formula, space group, case, experiment, method, calculated band gap [eV]
theta-alumina, "C2/m, no. 12", -, band gap = 7.4 eV (θ), HSE06@PBE, 6.49
Sn2Si, Imma, "+1% uniaxial strain along [010], other dimensions held", -, r2SCAN, 0.00
Ge1 O4 W1, "I-4m2, no. 119", -, -, HSE06, 0.00
Ga1 In1 P2, "Pmn21, no. 31", -, Ga1 In1 P2 (phase not stated): band gap = 1.83 eV (p-type), HSE06@PBE, 1.72
Bi2 Ga2 Ge1 S7, "P-3m1, no. 164", -, -, PBE, 0.00
Ge1 S1 Se1, -, two-dimensional structure, -, HSE06, 0.64
SbVC2, -, sheet, -, WC, 0.60
In8N5P3, P3m1, +3% biaxial strain in the (0001) plane, -, PBE+D3(BJ), 0.00
Mg2HgZnTe4, Cm, -, -, PBE0@PBE, 2.40
N4 Si2 Zr1, "Pm, no. 6", -2.4% uniaxial strain along [010], -, r2SCAN, 2.23
Al3 As1 Sb2, "P3m1, no. 156", "+3% biaxial strain in the (11-20) plane, other dimensions held", -, r2SCAN, 0.42
wurtzite indium nitride, -, -, band gap = 0.7 eV (photoluminescence), B3PW91, 0.80